tetragonal In3LiAs2Te2 (P-4m2) by PBEsol → formation energy -0.38 eV per atom
monoclinic ordered Hg0.5Zn0.5Se0.5S0.5 (Cc) by PET-OMAD-S (machine-learned potential) → volume 23.6 Å³ per atom
rhombohedral Zr3BN (R32), same cell size and shape as Zr3CN by r2SCAN → density of states within about 0.2 eV of the Fermi level 0.502 states/eV per atom
rhombohedral Mn3Cd2SSe4 (R3m), same cell size and shape as Cd2Zn3SSe4 by PBEsol → magnetic moment 1.48 μB per atom
rhombohedral LaRbSSe (R3m) by PBEsol → bulk modulus 38 GPa
monoclinic Fe9Ge (C2/m), P = 10 GPa by PBEsol (remark: without LO-TO splitting) → highest zone-center phonon 340 cm⁻¹
cubic NbCsF3 (Pm-3m) by PBEsol (remark: doubtful: the cells may be in different spin or electronic states, so their differences needn't come from the stated change) → highest zone-centre vibration of the computed cell 433.8 cm⁻¹
Y2AgSn (Fm-3m) by rev-vdW-DF2 → lowest optical phonon at the zone centre (negative if imaginary) 73.67 cm⁻¹
YZnPO (P4/nmm) by AM05 → calculated band gap 1.35 eV
monoclinic AlHgSeBr (Cm) by MACE-MPA-0 (machine-learned potential) (remark: doubtful; without LO-TO splitting) → highest zone-center phonon 464 cm⁻¹
CaRe2O8 (P-3m1) by r2SCAN+rVV10 → hole mass (harmonic mean over directions) 3.090 m_e
cubic IrRuMnNb (F-43m), biaxially strained by +1% in the (111) plane by PET-OMat-S (machine-learned potential) → volume 15.5 Å³ per atom
rhombohedral SnCoF6 (R-3) by PET-OMat-S (machine-learned potential) → lowest optical phonon at the zone centre (negative if imaginary) 98.35 cm⁻¹
cubic Ar (Pm-3n), P = 6 GPa by vdW-DF2 (remark: doubtful: the pseudopotential, basis or grid may have caused an error) → lowest optical phonon at the zone centre (negative if imaginary) -38.91 cm⁻¹
monoclinic ordered Mg0.75Cd0.25S0.25Se0.25Te0.5 (Cm), P = 2 GPa by r2SCAN → longest distance from Mg to its first shell of neighbours 2.730 Å, change in volume -3.993 %
NiW3B4 (Cm) by PET-OMat-S (machine-learned potential) → volume 10.1 Å³ per atom
tetragonal NbN (I4_1md), biaxially strained by -2.4% in the (001) plane by PBEsol → volume 10.3 Å³ per atom; vs lab value: unstrained NbN (Fm-3m): volume = 10.52 Å³/atom (diffraction)
trigonal Ga2LaGe2 (P-3m1) by LDA → formation energy -0.44 eV per atom
monoclinic ordered CuIn0.5Ga0.5SeTe (C2), biaxially strained by +3% in the (001) plane by PBEsol (remark: without LO-TO splitting) → highest zone-center phonon 200 cm⁻¹
monoclinic PbGeSTe (Cm) by SevenNet-0 (machine-learned potential) (remark: doubtful: it relaxed to a cell whose proportions differ from the given one's by over 8%; without LO-TO splitting) → highest zone-center phonon 251 cm⁻¹
Lu3S4 (C2/m) by r2SCAN+SOC → calculated band gap 0.00 eV
orthorhombic ordered Sn0.4Ge0.3Si0.3 (Imm2) by PBEsol → formation energy 0.10 eV per atom
tetragonal HfCu2MgTe4 (I-42m) by r2SCAN → volume 29.9 Å³ per atom
rhombohedral TaLi7O6 (R3), uniaxial [0001] strain of +2.4% by PBEsol → volume 9.2 Å³ per atom